Computed values

wurtzite-type GaN with indium substituted on 25% of the cation sites, stress-free, Ga36In12N48 SQS supercell, one configuration | PBEsol (remark: not checked against measurements) | lattice constant a 3.270 Å | lattice constant c 5.313 Å
wz-AlN:Mg,Mo with 25% Mg and 8.33% Mo as percentages of all cation sites, stress-free, Al32Mg12Mo4N48 SQS supercell, one configuration | r2SCAN (remark: not checked against measurements) | lattice constant a 3.208 Å | lattice constant c 5.048 Å
Gd-doped layered hexagonal Al0.75Sc0.25N (12.5% of cation sites, layers held flat), stress-free, Al30Sc12Gd6N48 SQS supercell, one configuration | r2SCAN (remark: not checked against measurements) | lattice constant a 3.495 Å | lattice constant c 4.414 Å
Ga-doped layered hexagonal Al0.75Sc0.25N (16.7% of cation sites, layers held flat), epitaxially strained to the (0001) plane of the wurtzite phase at +1% biaxial strain, single Al28Sc12Ga8N48 SQS | PBEsol (remark: not checked against measurements) | lattice constant a 3.265 Å | lattice constant c 4.496 Å
wurtzite-type GaN with lanthanum substituted on 8.33% of the cation sites, (0001)-oriented film at 0% biaxial strain, single Ga44La4N48 special quasirandom structure | LDA (remark: not checked against measurements) | lattice constant a 3.222 Å | lattice constant c 5.208 Å
(Be, O)-codoped Al0.67Sc0.33N in the layered hexagonal structure (buckling fixed at zero, 2.08% cation and 2.08% anion substitution, respectively), stress-free, Al31Sc16BeN47O SQS supercell, one configuration | r2SCAN+rVV10 (remark: not checked against measurements) | lattice constant a 3.423 Å | lattice constant c 4.286 Å
polar o-Hf0.5Zr0.5O2 with 12.5% of the cations replaced by Nd and 3.12% of the O sites left vacant as compensation, stress-free, Hf14Zr14Nd4O62 SQS supercell, one configuration | PBEsol (remark: not checked against measurements) | lattice constant a 5.274 Å | lattice constant b 5.093 Å | lattice constant c 5.145 Å
zinc-blende-type Al0.67Sc0.33N alloyed with La at a cation fraction of 8.33%, stress-free, Al28Sc16La4N48 SQS supercell, one configuration | LDA (remark: not checked against measurements) | lattice constant a 4.584 Å
Al2Mg (#141) | PBEsol | lattice constant a 4.1569 Å | lattice constant c 24.9605 Å
cation-deficient rocksalt Zn0.67Mg0.33O with 4.17% Y and 2.08% compensating vacancies on the cation sublattice, stress-free, Zn29Mg16Y2O48 SQS supercell, one configuration | LDA (remark: not checked against measurements) | lattice constant a 4.225 Å
wz-AlN:Sr,Si with 12.5% Sr and 12.5% Si as percentages of all cation sites, stress-free, Al36Sr6Si6N48 SQS supercell, one configuration | r2SCAN+rVV10 (remark: not checked against measurements) | lattice constant a 3.187 Å | lattice constant c 5.110 Å
Y/F co-doped SrTiO3 perovskite (1 Y replacing Ti and 1 F replacing O per 8 f.u.), stress-free P1 cell, most stable ordering found, pseudocubic frame with a ≤ b ≤ c | LDA (remark: not checked against measurements) | lattice constant a 3.899 Å | lattice constant b 3.902 Å | lattice constant c 3.916 Å | volume per formula unit 59.60 Å³ | mean bond angle at the anions that join octahedra 163.2 degrees | largest deviation of a cell angle from 90° 0.3 degrees
Ni4La3Si4 (#71), axes labelled in order of increasing length, a to c | r2SCAN | lattice constant a 4.103 Å | lattice constant b 4.213 Å | lattice constant c 23.514 Å; vs expt.: a = 4.13, b = 4.176, c = 23.578 Å (X-ray diffraction, on the paper's own axes)
cubic (zinc blende) AlN with 8.33% cation substitution by Ca and 8.33% anion substitution by O, stress-free, Al44Ca4N44O4 SQS supercell, one configuration | PBEsol (remark: not checked against measurements) | lattice constant a 4.434 Å
Ba-doped anatase TiO2 with 1 Ba substituting for Ti and 1 oxygen vacancy per 12 formula units, most stable of the configurations tested, unstressed, P1 space group, axes in the ideal anatase setting with a ≤ b | r2SCAN+rVV10 (remark: not checked against measurements; the anatase cell is partly reconstructed) | lattice constant a 3.506 Å | lattice constant b 3.725 Å | lattice constant c 10.828 Å | volume per formula unit 35.32 Å³ | largest deviation of a cell angle from 90° 2.3 degrees
CaCu5-type Cu5Sr (#191) | r2SCAN | lattice constant a 5.2156 Å | lattice constant c 3.9839 Å; vs expt.: a = 5.261, c = 4.058 Å (diffraction)
wurtzite AlN with Li on 16.7% of the cation sites and Ta on 16.7% of the cation sites, stress-free, one quasi-random Al32Li8Ta8N48 cell | r2SCAN (remark: not checked against measurements) | lattice constant a 3.222 Å | lattice constant c 4.868 Å
O-deficient orthorhombic Pca2_1 HfO2 with uncompensated vacancies on 3.12% of the O sites, (111) thin film biaxially strained by +2%, Hf32O62 simulation cell | r2SCAN+rVV10 (remark: not checked against measurements) | lattice constant a 5.277 Å | lattice constant b 5.059 Å | lattice constant c 5.059 Å
layered hexagonal (held flat) Al0.75Sc0.25N with La on 16.7% of the cation sites, clamped to the wurtzite phase's (0001) plane at +2% biaxial strain, one quasi-random Al28Sc12La8N48 cell | LDA (remark: not checked against measurements) | lattice constant a 3.407 Å | lattice constant c 4.625 Å
Sc- and Ta-codoped o-ZrO2 (Pca2₁), Sc at 6.25% and Ta at 6.25% of the cation sublattice, stress-free, Zr28Sc2Ta2O64 SQS supercell, one configuration | LDA (remark: not checked against measurements) | lattice constant a 5.200 Å | lattice constant b 4.999 Å | lattice constant c 5.018 Å
wurtzite-type GaN with yttrium substituted on 33.3% of the cation sites, (0001)-oriented film at -3% biaxial strain, single Ga32Y16N48 special quasirandom structure | LDA (remark: not checked against measurements) | lattice constant a 3.266 Å | lattice constant c 5.420 Å
polar orthorhombic (Pca21) HfO2 with uncompensated vacancies on 1.56% of the O sites, (001) film at -2% biaxial strain, Hf32O63 cell | r2SCAN+rVV10 (remark: not checked against measurements) | lattice constant a 5.125 Å | lattice constant b 4.916 Å | lattice constant c 5.103 Å
polar o-Hf0.75Zr0.25O2 with 12.5% of the cations replaced by La and 3.12% of the O sites left vacant as compensation, stress-free, Hf21Zr7La4O62 SQS supercell, one configuration | r2SCAN (remark: not checked against measurements) | lattice constant a 5.297 Å | lattice constant b 5.114 Å | lattice constant c 5.167 Å
Ru (ruthenium metal) (#194), isobaric, 4 GPa hydrostatic pressure | r2SCAN | lattice constant a 2.693 Å | lattice constant c 4.246 Å
Pca2₁ HfO2 with 6.25% Ta on cation sites and 3.12% N on anion sites, stress-free, Hf30Ta2O62N2 SQS supercell, one configuration | r2SCAN (remark: not checked against measurements) | lattice constant a 5.246 Å | lattice constant b 5.020 Å | lattice constant c 5.057 Å
wurtzite-type ZnO with strontium substituted on 8.33% of the cation sites, stress-free, Zn44Sr4O48 SQS supercell, one configuration | r2SCAN+rVV10 (remark: not checked against measurements) | lattice constant a 3.286 Å | lattice constant c 5.242 Å
NaCl-type MgO with 2 Be substituted for Mg per 16 formula units, one quasi-random cell, (001) film clamped to the lattice of TiN, space group P1, pseudocubic axes a ≤ b | PBEsol (remark: not checked against measurements) | lattice constant a 4.199 Å | lattice constant b 4.213 Å | lattice constant c 4.175 Å | volume per formula unit 18.47 Å³ | largest deviation of a cell angle from 90° 0.6 degrees
HfRuP (P-62m) | r2SCAN (remark: the lattice has imaginary phonons at 295 K in one or more functionals) | lattice constant a 6.3974 Å | lattice constant c 3.7801 Å; vs expt.: a = 6.414, c = 3.753 Å (powder X-ray diffraction)
wz-GaN:Li,P with 4.17% Li and 4.17% P as percentages of all cation sites, stress-free, Ga44Li2P2N48 SQS supercell, one configuration | PBEsol (remark: not checked against measurements) | lattice constant a 3.171 Å | lattice constant c 5.169 Å
rutile TiO2 with 2 Sc for Ti and 2 Sb for Ti in 8 formula units, lowest arrangement found, stress-free, space group C2/m, the ideal rutile cell's axes a ≤ b | LDA (remark: not checked against measurements) | lattice constant a 4.627 Å | lattice constant b 4.627 Å | lattice constant c 3.032 Å | volume per formula unit 32.45 Å³ | largest deviation of a cell angle from 90° 1.4 degrees
bromellite (beryllia) | r2SCAN | lattice constant a 2.693 Å | lattice constant c 4.374 Å; vs expt.: a = 2.698, c = 4.379 Å (wurtzite)
wurtzite ZnO with uncompensated vacancies on 4.17% of the O sites, stress-free, Zn48O46 cell | HSE06 (remark: not checked against measurements) | lattice constant a 3.233 Å | lattice constant c 5.190 Å